DFT results

HfTaC2 [P2/m], +2.4% uniaxial strain along [100] | vdW-DF | electronic DOS in a window of about ±0.4 eV centered on the Fermi energy 0.270 states/eV per atom | E_strain 9.821 meV per atom | uniaxial stress (tension positive) 10.53 GPa
InGaAl2N4 [Cm], +2.4% uniaxial strain along [010] | SevenNet-l3i5 (machine-learned potential) | cell volume per atom 12.3 A^3/atom
NiO2, two-dimensional (2D) nanosheet | DFT-HSE06 (remark: doubtful: the step to a band edge, which was taken from another method's bands, may not hold here) | ionisation energy 9.67 eV
NbC [P-6m2] | optB88-vdW | electronic DOS in a window of about ±0.2 eV centered on the Fermi energy 0.832 states/eV per atom | average electron speed at the Fermi level 3.604 10⁵ m/s
GaAs, -3% uniaxial strain along [001] | GFN1-xTB (tight binding) (remark: without LO-TO splitting) | ω_max(Γ) 217 cm^-1 [experimental value: unstrained GaAs (F-43m): highest zone-centre phonon 267.5 cm⁻¹ (zone-centre TO phonon)]
Li2CuTeS3I [Cm], +2% biaxial strain in the (010) plane, other dimensions held | PBE+D3 | hole conductivity effective mass (directional harmonic mean) 0.765 m_e
TlY2CuS4 [Cmcm] | DFT-PBEsol | B_0 62 GPa
In3PAs2 [P3m1], -1% uniaxial strain along [0001] | GFN1-xTB (tight binding) | cell volume per atom 27.4 A^3/atom
anti-rutile Ti2N | DFT-PBEsol | ΔH_f -1.63 eV atom⁻¹ [experimental value: formation enthalpy -397.4 kJ/mol (handbook value quoted as experimental)]
H4NF phase I, -0.5% biaxial strain in the (0001) plane | DFT-r2SCAN (remark: without LO-TO splitting) | ω_max(Γ) 3194 cm^-1 [experimental value: unstrained H4NF (P63mc): highest zone-centre phonon 2876 cm⁻¹ (powder, Raman spectroscopy)]
Ga3AlN2P2 [Cmm2], +2.4% biaxial strain in the (001) plane | PBEsol+D3(BJ) | E_strain 8.977 meV per atom | average of the two in-plane principal stresses (tension taken as positive) 3.827 GPa
CaTiO3 [P4mm] | DFT-HSE06 | computed direct gap E_g,dir 4.479 eV [experimental value: CaTiO3 (orthorhombic perovskite, Pnma): smallest direct gap 3.5 eV (Gamma-Gamma, approximate)]
K2AgF3 [P-3m1] | DFT-PBE | B_0 37 GPa
Ru3Co5 [Pmm2], +1.5% biaxial strain in the (010) plane | DFT (LDA) | electronic DOS in a window of about ±0.2 eV centered on the Fermi energy 1.544 states/eV per atom | E_strain 9.996 meV per atom | average of the two in-plane principal stresses (tension taken as positive) 9.508 GPa
PtAgCu4 [Pm] | DFT-PBEsol | lattice parameter a 4.424 Å | b-axis length 2.738 Å | lattice parameter c 6.415 Å | density 11.96 g/cm3 | average distance from each atom to its closest neighbor 2.544 Å | conventional unit-cell parameter β 95.38 degrees
CePbAl2O6 [R32] | SevenNet-0 (machine-learned potential) | ΔH_f -2.67 eV atom⁻¹
SrLa2SnO6 [R32] | MACE-MPA-0 (machine-learned potential) | wavenumber of the lowest-lying optical phonon at the Brillouin zone centre (negative if imaginary) -117.9 cm^-1
TaZrSe2 [P-6m2] | SevenNet-0 (machine-learned potential) | elastic stiffness coefficient c44 14.36 GPa | ν_VRH 0.340 | polycrystalline longitudinal sound velocity 3.865 km/s | polycrystalline transverse sound velocity 1.903 km/s | Debye temperature derived from elastic moduli 224.7 K
Li2WO4 [Fd-3m], -2.4% biaxial strain in the (001) plane | DFT-PBEsol | cell volume per atom 10.5 A^3/atom [experimental value: unstrained Li2WO4 (C2/c): volume 10.36 Å³/atom (diffraction)]
WNbGe2Si2 [P4mm] | DFT-PBE | ρλ along the c-axis 55.78 10⁻¹⁶ Ω m²
Pt3NiAl4 [R3], +1% biaxial strain in the (0001) plane | EAM (force field) | cell volume per atom 14.9 A^3/atom
PdAu [R-3m], +2.4% uniaxial strain along [1-100] | rev-vdW-DF2 (remark: doubtful: the average over energy may be far from the value at the Fermi level itself, and can even change the other way) | electronic DOS in a window of about ±0.2 eV centered on the Fermi energy 0.681 states/eV per atom
SnS2, two-dimensional (2D) nanosheet, +3% biaxial strain in its plane | HSE06@PBE | E_vac − E_CBM 5.18 eV
FeCo2Ni [P4/mmm] | DFT-PBE | cell volume per atom 11.1 A^3/atom